compound, symmetry, case, method, remark, result, lab value
HfZrO4, P-4m2, +1% biaxial strain in the (001) plane, GGA-PBE, -, strain energy per atom 3.554 meV/atom; average in-plane stress (σxx + σyy)/2 (tensile > 0) 5.303 GPa, -
C5 Hf6, "C2/m, #12", -, GGA-PBEsol, -, E_f -0.96 eV/atom, -
ScAlP2, P3m1, -, GGA-PBE, -, me* 0.80 mₑ, -
Mn1 O7 Sb2 Zn1, "C2, #5", +1.6% axial strain along [010] at fixed cross-section, GGA-PBE, -, magnetic moment 0.45 μB/atom, -
HfZr2TiS8, Pmm2, -, SCAN, -, maximum site-projected spin moment 0.134 μ_B, -
CdHgSTe, P3m1, -, r2SCAN+SOC, -, lowest optical phonon frequency at Γ (imaginary shown as negative) 20.39 cm^-1, -
hexagonal La₂O₃, -, -1.5% strain applied along the [1-100] axis, GGA-PBEsol, -, theoretical electronic band gap 3.76 eV, "unstrained La2O3 (P-3m1): band gap = 6.0 eV (indirect, approximate)"
Mg1 Te1, "P6₃mc, #186", +3% strain applied along the [11-20] axis, GGA-PBEsol, -, ε(0) 8.0, "unstrained Mg1 Te1 (β, wurtzite, P63mc): static permittivity = 6.1"
ZrTiSe4, P-3m1, -, MACE-MPA-0 (machine-learned potential), doubtful: it includes the strain energy of another functional's geometry, E_f -1.18 eV/atom, -
SnNb2Te6, -, sheet, SCAN, doubtful, DOS near EF (about ±0.2 eV) 0.418 states/eV per atom, -
Au2 In1, "P6₃/mmc, #194", -, DFT-LDA, -, DOS near EF (about ±0.2 eV) 0.297 states/eV per atom, -
Ba1 F3 Na1, "Pm-3m, #221", -, GGA-PBEsol, -, c44 19.91 GPa; Poisson's ratio (Voigt–Reuss–Hill average) 0.279; longitudinal acoustic velocity (polycrystalline average) 4.668 km s⁻¹; transverse elastic wave velocity in the polycrystal 2.585 km s⁻¹; θD^el 348.5 K, -
Co1 Pt1 Ru1 Si6, "Imm2, #44", -, LAK, -, DOS near EF (about ±0.2 eV) 0.359 states/eV per atom, -
P1 Sb1 Sc1 Ta1, "P-6m2, #187", -1.2% strain applied along the [0001] axis, PET-MAD-S 1.6 (machine-learned potential), -, volume per atom 20.0 Å³/atom, -
FeAl, Pm-3m, +2.4% biaxial strain in the (001) plane, GGA-PBEsol, -, theoretical electronic band gap 0.00 eV, "unstrained FeAl (Pm-3m): band gap = 0 eV (metallic, no gap)"
Co1 Mn2 Ni5, "Pmmm, #47", -, GGA-PBEsol, -, E_f -0.05 eV/atom, -
ordered Sn₀.₅Ge₀.₅Te, "R-3m, #166", "+1.6% biaxial strain in (0001), no Poisson relaxation", DFT-LDA, -, strain energy per atom 5.357 meV/atom; average in-plane stress (σxx + σyy)/2 (tensile > 0) 1.844 GPa, -
Bi1 Nb1 O6 Sn2, "Pmm2, #25", -, MACE-MPA-0 (machine-learned potential), -, E_f -1.75 eV/atom, -
ordered Mg₀.₄Zn₀.₆O, "Imm2, #44", "(001) biaxial strain, ε = -1%", DFT-LDA, -, me* 0.25 mₑ, -
Al2 B1 Ga2 P5, "R3m, #160", -, GGA-PBE, -, cell parameter a 3.765 Å; unit-cell edge length c 46.55 Å; ρ 3.129 g cm⁻³; average distance from each atom to its closest neighbor 2.258 Å; minimum distance from P to its nearest neighbors 1.975 Å; first-shell P bond distance (max.) 2.376 Å, -
RuIrNiCu, Pmm2, -1% uniaxial strain along [100], GGA-PBE, -, volume per atom 12.9 Å³/atom, -
Al1 Fe1 Mn1 Pt1, "F-43m, #216", -, MACE-MPA-0 (machine-learned potential), -, E_f -0.46 eV/atom, -
B1 N1, -, nanosheet, HSEsol, -, CBM depth below vacuum 0.92 eV, -
B2 CsCl, -, at 1.5 GPa, DFT-LDA, -, "relative permittivity εr (electronic contribution, averaged over directions) 3.290; static refractive index n(0) averaged over directions 1.814; linear birefringence (e-ray index minus o-ray index) 0.000", "CsCl (Pm-3m) at ambient pressure: electronic permittivity = 2.6 (table mostly at 300 K); CsCl (cubic, Pm-3m) at ambient pressure: refractive index = 1.606 (single crystal, at 10000 nm, 298 K)"